DFT results

SevenNet-0 (machine-learned potential) gives In₂SnSTe₂ [P3m1, trigonal] a volume of 29.4 Å^3/atom.
r2SCAN+D3(BJ)-ATM gives ScPd₄ZnGa₂ [P4/mmm, tetragonal] a volume of 14.9 Å^3/atom.
optPBE-vdW gives Sc₂GeTe [P6₃/mmc, hexagonal] a volume of 23.7 Å^3/atom.
r2SCAN+rVV10 predicts that Sc₂SnO₅ [Cmc2₁, orthorhombic] has a volume of 11.7 Å^3/atom.
PET-OMAD-S (machine-learned potential) gives ordered Mg₀.₂Hg₀.₄Zn₀.₄Se [I4̄m2, tetragonal] a volume of 25.5 Å^3/atom.
r2SCAN predicts that B1 calcium selenide (+1.5% [111] uniaxial strain) has a volume of 26.4 Å^3/atom.
r2SCAN gives InO [Immm] a volume of 18.3 Å^3/atom.
r2SCAN gives NbMoNiAl [F-43m] a volume of 14.7 Å^3/atom.
PBEsol predicts that ZnSiN2 [R-3m] has a volume of 8.5 Å^3/atom.
LDA gives Ni4Al3Ge [Im-3m] a volume of 11.5 Å^3/atom.
HISS predicts that BaAg₂SiSe₄ [I4̄2m, tetragonal] (+0.5% (001) biaxial strain) has a volume of 26.4 Å^3/atom.
PBEsol predicts that Sr₂Bi₂O₇ [Imma, orthorhombic] has a volume of 15.1 Å^3/atom.
PET-OMat-S+D3(BJ) (machine-learned potential) gives ordered Hg₀.₅Cd₀.₅Se [Cm, monoclinic] a volume of 29.1 Å^3/atom.
HSE06 gives W₃Ti [Pmm2, orthorhombic] a volume of 16.0 Å^3/atom.
HSE06 gives GeSn2 [P3m1] (+3% uniaxial strain along [0001]) a volume of 31.6 Å^3/atom.
As measured, TiSi2 (Fddd) has a volume of 14.14 Å³/atom (diffraction). optB88-vdW gives C54 titanium disilicide a volume of 14.4 Å^3/atom.
vdW-DF-C09 gives tetragonal CHN (P = 3 GPa) a volume of 9.7 Å^3/atom.
BEEF-vdW gives cobalt mononitride [F4̄3m, cubic] a volume of 9.7 Å^3/atom.
r2SCAN gives ordered Sn₀.₂₅Ge₀.₇₅ [Cm, monoclinic] a volume of 25.9 Å^3/atom.
vdW-DF3-opt1 predicts that Ru₂ZnAl₃ [Cmmm, orthorhombic] has a volume of 13.6 Å^3/atom.
In the lab, YMgGa (P-62m) at ambient pressure shows a volume of 22.47 Å³/atom (293 K, diffraction). PET-OMat-S (machine-learned potential) predicts that YMgGa [P6₃mc, hexagonal] (P = 4 GPa) has a volume of 21.4 Å^3/atom.
As measured, unstrained PdSn2 (I41/acd) has a volume of 21.37 Å³/atom (diffraction). revTPSS predicts that PdSn₂ [Fm3̄m, cubic] (-1.5% [001] uniaxial strain) has a volume of 22.3 Å^3/atom.
Experimentally, Ba2N (R-3m) has a volume of 35.03 Å³/atom (293 K, diffraction). PBEsol predicts that Ba2N [P4/nmm] has a volume of 42.6 Å^3/atom.
HSE06 predicts that AgNbMoAl [P4mm, tetragonal] has a volume of 16.9 Å^3/atom.
r2SCAN+rVV10 gives 2H-WTe2 [P63/mmc] (+0.8% uniaxial strain along [0001]) a volume of 25.9 Å^3/atom.
r2SCAN predicts that YNiB₂ [Amm2, orthorhombic] has a volume of 13.6 Å^3/atom.
PET-OMAD-S (machine-learned potential) predicts that SrSbNO₂ [Ima2, orthorhombic] has a volume of 13.2 Å^3/atom.
PET-OMat-S (machine-learned potential) gives Ga₄AlAs₂Bi₃ [Imm2, orthorhombic] a volume of 29.4 Å^3/atom.
PET-OMat-S (machine-learned potential) predicts that ZrSc3Fe2Pd2 [I4mm] has a volume of 16.8 Å^3/atom.
LDA gives PbSeS [Ima2] a volume of 23.9 Å^3/atom.
PET-OMat-S (machine-learned potential) gives W3ZnCd2Al6 [Fmmm] a volume of 16.1 Å^3/atom.
EAM (force field) gives AlW4 [I4/m] a volume of 16.4 Å^3/atom.